Simulation summary

CoRuAl (P3m1), same cell size and shape as CoAgAl by HSE06 hybrid DFT (remark: doubtful: the cell isn't fully relaxed) -> calculated band gap 0.00 eV
UAuSb2 (P4/nmm), +3% isotropic strain within the (001) plane by r2SCAN meta-GGA -> net moment 0.00 μB per atom [experiment: unstrained UAuSb2 (P4/nmm): saturation moment per atom = 0.2 μB (1.9 K, spontaneous magnetization)]
C2H4Sb4 (P21/c) by r2SCAN+D3(BJ) (remark: doubtful) -> lattice constant a 3.616 Å
Au3In4Sn (P4mm) by r2SCAN meta-GGA -> volume 22.6 Å³ per atom
Li4Pb2S5O (Cm), same cell size and shape as Li4Ge2S5O by r2SCAN meta-GGA -> calculated band gap 0.52 eV
MoCu (Pnma) by r2SCAN meta-GGA -> density 9.713 g/cm³, mean distance to the nearest neighbour 2.571 Å, lattice constant a 9.644 Å, lattice constant b 4.278 Å, lattice constant c 5.287 Å, shortest distance from Mo to another atom 2.584 Å
Pd7Pb (Fm-3m), at 8 GPa by r2SCAN meta-GGA -> density of states within about 0.2 eV of the Fermi level 1.113 states/eV per atom
La2Ti2HfZrPt4 (C222) by HSE06 hybrid DFT -> density of states within about 0.2 eV of the Fermi level 0.636 states/eV per atom, shear modulus (Hill average) 40.17 GPa, Young's modulus (Hill average) 108.8 GPa, Poisson's ratio (Hill average) 0.354, longitudinal speed of sound in a polycrystal 4.070 km/s, transverse speed of sound in a polycrystal 1.932 km/s
BaLaMn2S5 (P4/mmm), -1.5% biaxial strain in the (001) plane by DFT (PBEsol) -> mean in-plane stress, positive in tension -2.474 GPa
Cs3Cu2I (P4/mmm) by MACE-MPA-0+D3(BJ) (machine-learned potential) -> energy of formation -0.21 eV per atom
LaCrCl2F4 (I4/mmm), ferromagnetic by r2SCAN meta-GGA -> energy of formation -3.15 eV per atom
AlB2-type TiB2 (P6/mmm) by RPA@r2SCAN -> energy of formation -1.05 eV per atom [experiment: formation enthalpy = -328.5 kJ/mol (298 K, solute-solvent drop calorimetry)]
Zn4P6N12S (I-43m) by r2SCAN meta-GGA -> volume 11.8 Å³ per atom
SrLa2Pd9 (R-3m), at 12 GPa by DFT (PBEsol) -> density of states within about 0.4 eV of the Fermi level 0.552 states/eV per atom
AgVO3 (R-3) by DFT-LDA -> calculated smallest direct gap 1.384 eV
C6H10N4O (P-1) by PBE0 -> calculated smallest direct gap 5.906 eV